Calculated properties

monoclinic Cu₂Se₃SnTeZn (Cm, monoclinic) by r2SCAN+rVV10 => elastic shear modulus 26 GPa, E-modulus 68 GPa
Mg8ZnN6 (P63/mcm) by r²SCAN => enthalpy of formation -0.79 eV per atom
Ni2V4O9 (Cc), (010) surface by r2SCAN+U => H adsorption energy at an anion site -0.96 eV
monoclinic Ba₂GeP₂ (P2₁/c, monoclinic) by r²SCAN => density 4.54 g/cm3, E_hull (compound itself excluded from the hull) -27 meV per atom, E_coh 4.00 eV per atom
CaPdCu (Imma) by r²SCAN => bulk modulus B 90 GPa
orthorhombic AlCa₄Zn₃ (Pmm2, orthorhombic), (001)-oriented surface by r²SCAN => molecular NH₃ adsorption energy (DFT, r2SCAN) -0.75 eV
tetragonal Fe₃Ir₄ (I4/mmm, tetragonal), single magnesium impurity atom by r²SCAN => magnesium heat of solution -0.73 eV, enthalpy of solution of Mg at saturation 0.32 eV, ΔV per Mg atom 2.4 Å³
chalcopyrite CuAlS2 (I-42d) by r2SCAN+rVV10 => density 3.53 g/cm3, E_hull (compound itself excluded from the hull) -53 meV per atom, E_coh 4.48 eV per atom [experimental value: density 3.45 g/cm³]
Ag2ZnSnS4 (I-42m) by the study of doping limits (r2SCAN, against HSE06's band edges) => n-type Fermi-level limit below E_C 0.215 eV, p-type doping limit above the VBM 0.06 eV
monoclinic Ca₇Ir₁₆O₄₈Ti (C2/m, monoclinic) by HSE06 => calculated band gap E_g 1.08 eV
β′-As2Te3 (P21/m) by r2SCAN+rVV10 => cell volume per atom 28.6 Å³ per atom [experimental value: As2Te3 (C2/m): volume 28.25 Å³/atom (diffraction)]
tetragonal Pd₃Sc₅ (P4/mmm, tetragonal) by r²SCAN => elastic shear modulus 39 GPa, E-modulus 102 GPa